Calculated properties

Task: estimate the HSE result for bismite (Bi2O3) (under biaxial strain of +1.6% in the (001) plane, other dimensions fixed).
Answer: calculated minimum direct band gap 3.677 eV
Experiment gives unstrained Bi2O3 (β, tetragonal, P-421c) a band gap of 2.58 eV.

Task: estimate the WC result for MgLuCu3Ag (R3m) (remark: doubtful: it includes the strain energy of another functional's geometry).
Answer: formation energy -0.21 eV atom⁻¹

Task: estimate the HSE result for NaHg2AlS4 (I-42m).
Answer: formation energy -0.80 eV atom⁻¹

Task: estimate the r²SCAN result for Au3Pd2In (P-6m2).
Answer: bulk modulus B_0 139 GPa

Q: What does GGA-PBEsol give for CsRbZnTe (I-4m2)?
A: The average high-frequency dielectric constant is 6.803, the directionally averaged long-wavelength refractive index is 2.608 and the extraordinary minus ordinary refractive index is -0.001.

Q: What does r²SCAN+rVV10 give for La2ScAlO6 (R-3)?
A: The average volume per atom is 12.0 Å3/atom.

Task: estimate the HSE result for ZrIr2SSe5 (Cm) (at a pressure of 1.5 GPa) (remark: doubtful: the average over energy may be far from the value at the Fermi level itself, and can even change the other way).
Answer: average DOS within approximately ±0.2 eV of the Fermi level 0.387 states/eV per atom

Q: What does SevenNet-l3i5 (machine-learned potential) give for CsK2Br3 (Immm) (remark: without LO-TO splitting)?
A: The maximum zone-center phonon frequency (no LO-TO splitting) is 102 1/cm.

Task: estimate the HSE result for ordered Cd0.2Zn0.8S0.4Te0.6 (R3m).
Answer: calculated minimum direct band gap 1.343 eV

Task: estimate the mTASK result for RbFeSe2 (C2/c).
Answer: highest spin magnetic moment among all atomic sites 3.777 μ_B
As measured, it has an ordered moment of 2.66 μB (powder, for Fe, neutron diffraction).

Q: What does SCAN0 give for MgSn2S2Se (Immm) (on the lattice of MgPb2S2Se)?
A: The calculated minimum direct band gap is 2.048 eV.

Task: estimate the PET-OMat-S (machine-learned potential) result for ZnPtAs (F-43m).
Answer: average volume per atom 18.2 Å3/atom

Q: What does GGA-PBEsol give for ordered Ga0.5Al0.5Sb (P3m1) (+1% [0001] uniaxial strain)?
A: The elastic strain energy is 0.773 meV/atom and the applied uniaxial stress (σ > 0 for tension) is 1.019 GPa.

Task: estimate the HSE result for ZnCd2Se3 (I2_12_12_1).
Answer: average distance d_avg from Cd to the 4 nearest atoms 2.677 angstrom

Q: What does rVV10 give for Cd2MnI5Cl (Cm) (uniaxial strain ∥ [100]: +3%, transverse dimensions constant)?
A: The lowest optical-branch frequency at the BZ center (negative for an imaginary mode) is 31.34 1/cm.

Task: estimate the PBEsol+D3(BJ) result for Ag2BiSbSe4 (P2/m).
Answer: calculated band gap E_g 0.00 eV

Task: estimate the PBEsol+SOC result for austenite Mn2NiGa.
Answer: magnetic moment 1.79 μB per atom

Q: What does MACE-MPA-0 (machine-learned potential) give for Ta5Co (Cmmm) (remark: without LO-TO splitting)?
A: The maximum zone-center phonon frequency (no LO-TO splitting) is 155 1/cm.

Q: What does r²SCAN give for ZrNb (P4/nmm)?
A: The average DOS within approximately ±0.2 eV of the Fermi level is 1.345 states/eV per atom, the Fermi velocity averaged over the Fermi surface is 3.892 10⁵ m/s, the ħω_p (directional average) is 5.748 eV, the in-plane Drude plasma frequency is 6.246 eV, the bulk resistivity × MFP, directional mean is 6.836 10⁻¹⁶ Ω m² and the in-plane ρλ product is 5.719 10⁻¹⁶ Ω m².

Q: What does HSE06+D3(BJ) give for AlSeH (P1) (remark: doubtful: the differences between the cells may be largely numerical noise or rounding; without LO-TO splitting)?
A: The maximum zone-center phonon frequency (no LO-TO splitting) is 4300 1/cm.

Task: estimate the MS0 result for Cd3Sn2Se2Te3 (R3m).
Answer: average DOS within approximately ±0.2 eV of the Fermi level 0.172 states/eV per atom

Task: estimate the HSE result for Sr2SnPbSi (Pm) (-2.4% isotropic strain within the (010) plane) (remark: without LO-TO splitting).
Answer: maximum zone-center phonon frequency (no LO-TO splitting) 303 1/cm

Task: estimate the PET-OMat-S (machine-learned potential) result for TiW3CN3 (Pmm2).
Answer: lowest optical-branch frequency at the BZ center (negative for an imaginary mode) 106.1 1/cm

Task: estimate the r²SCAN result for MnRhPtGa (F-43m).
Answer: density ρ 12.36 g/cm^3, avg. NN distance r_NN 2.642 angstrom, lattice parameter along the a axis 6.101 angstrom and mean Ga-site bond distance (CN = 8) 2.642 angstrom

Task: estimate the r²SCAN result for Mg2ZnO3 (P-3m1) (remark: doubtful).
Answer: orientation-averaged phonon thermal conductivity at 300 K 12.55 W/(m K) and κ_ph ∥ c at 300 K 9.159 W/(m K)

Q: What does r²SCAN give for Zn5S3TeSe (P1)?
A: The density ρ is 4.799 g/cm^3, the avg. NN distance r_NN is 2.380 angstrom, the lattice parameter along the a axis is 5.587 angstrom, the unit-cell edge length b is 6.837 angstrom, the c-axis length is 6.844 angstrom and the average distance d_avg from Se to the 4 nearest atoms is 2.457 angstrom.

Q: What does HSE give for BaTaBiO6 (P312)?
A: The electron band mass is 0.52 m₀.

Q: What does PET-MAD-S 1.6 (machine-learned potential) give for Rb2AuBr (Cmcm) (fixed Rb2AuCl cell)?
A: The lowest optical-branch frequency at the BZ center (negative for an imaginary mode) is 19.76 1/cm.

Task: estimate the r²SCAN result for ordered MgS0.5Te0.5 (R3m).
Answer: lowest optical-branch frequency at the BZ center (negative for an imaginary mode) 31.45 1/cm

Q: What does PET-OMat-S (machine-learned potential) give for AuGaSe2 (P4_2/m) (+1% isotropic strain within the (110) plane) (remark: without LO-TO splitting)?
A: The maximum zone-center phonon frequency (no LO-TO splitting) is 268 1/cm.

Q: What does r²SCAN+D3(BJ) give for Rb2PN5 (Fmmm)?
A: The ε(0) is 5.8.

Task: estimate the r²SCAN result for MnFe2 (Cmcm) (+1.2% isotropic strain within the (100) plane) (remark: without LO-TO splitting).
Answer: maximum zone-center phonon frequency (no LO-TO splitting) 306 1/cm